Calculated properties

Compound & Space group & Method & Reuss bulk modulus at 300 K by r2SCAN [GPa] & experiment \\
\hline
ThRuSi$_{3}$ & #107 & r2SCAN, Reuss's bound at 300 K & 132.3 & - \\
InSn$_{7}$ & #215 & r2SCAN, Reuss's bound at 300 K & 39.8 & - \\
Ca$_{3}$ErGa$_{2}$ & #26 & r2SCAN, Reuss's bound at 300 K & 31.7 & - \\
Li$_{2}$TmZn$_{4}$ & #194 & r2SCAN, Reuss's bound at 300 K & 38 & - \\
Ho2CrO6 & I41/acd & r2SCAN, Reuss's bound at 300 K & 112.8 & - \\
B1 ZrC & - & r2SCAN, Reuss's bound at 300 K & 224 & bulk modulus = 223.1 GPa \\
PrNi$_{5}$ & #191 & r2SCAN, Reuss's bound at 300 K & 144.4 & - \\
epsilon-TiH2 & I4/mmm & r2SCAN, Reuss's bound at 300 K & 130 & bulk modulus = 146 GPa (powder, synchrotron X-ray diffraction in a diamond anvil cell to 34 GPa) \\
Nb$_{2}$BN & #63 & r2SCAN, Reuss's bound at 300 K & 288 & - \\
Mo4Ni3Al5B4 & Pmmm & r2SCAN, Reuss's bound at 300 K & 204.3 & - \\
NiP3 & Im-3 & r2SCAN, Reuss's bound at 300 K & 120.6 & - \\
ThS$_{2}$ & #225 & r2SCAN, Reuss's bound at 300 K & 91 & ThS2 (Pnma): bulk modulus = 195 GPa \\
zircon-type ScPO$_{4}$ & - & r2SCAN, Reuss's bound at 300 K & 155.5 & - \\
Cu$_{2}$S & #96 & r2SCAN, Reuss's bound at 300 K & 93.2 & - \\
Mg2C & Fm-3m & r2SCAN, Reuss's bound at 300 K & 93 & bulk modulus = 87 GPa (cubic) \\
Hf$_{4}$Al$_{3}$ & #191 & r2SCAN, Reuss's bound at 300 K & 118.9 & - \\
XA-type Fe$_{2}$CoSi & - & r2SCAN, Reuss's bound at 300 K & 203.3 & - \\
zinc-blende BeS & - & r2SCAN, Reuss's bound at 300 K & 93.7 & bulk modulus = 105 GPa \\
NaBaIrH$_{6}$ & #216 & r2SCAN, Reuss's bound at 300 K & 31.4 & - \\
Na$_{3}$InP$_{2}$ & #14 & r2SCAN, Reuss's bound at 300 K & 34.6 & - \\
half-Heusler MgNiSb & - & r2SCAN, Reuss's bound at 300 K & 87.2 & - \\
KW$_{2}$O$_{6}$ & #225 & r2SCAN, Reuss's bound at 300 K & 234 & - \\
La2ThBe3Si3 & P63/mcm & r2SCAN+rVV10, Reuss's bound at 300 K & 91.6 & - \\
SrBiO$_{2}$I & #63 & r2SCAN, Reuss's bound at 300 K & 35 & - \\
CaHSeI & #46 & r2SCAN, Reuss's bound at 300 K & 11.4 & - \\
Na2LiBr3 & P-3m1 & r2SCAN, Reuss's bound at 300 K & 20 & - \\
NbNiB2 & Pnma & r2SCAN, Reuss's bound at 300 K & 273.9 & - \\
KMgBS$_{3}$ & #198 & r2SCAN, Reuss's bound at 300 K & 26.7 & - \\
SrHgPb & #186 & r2SCAN, Reuss's bound at 300 K & 31 & - \\
YNiC & P42/mmc & r2SCAN, Reuss's bound at 300 K & 136.4 & - \\
Li$_{2}$BiSe$_{2}$Br & #164 & r2SCAN, Reuss's bound at 300 K & 29.3 & - \\
CaAgSb & #62 & r2SCAN, Reuss's bound at 300 K & 51.9 & - \\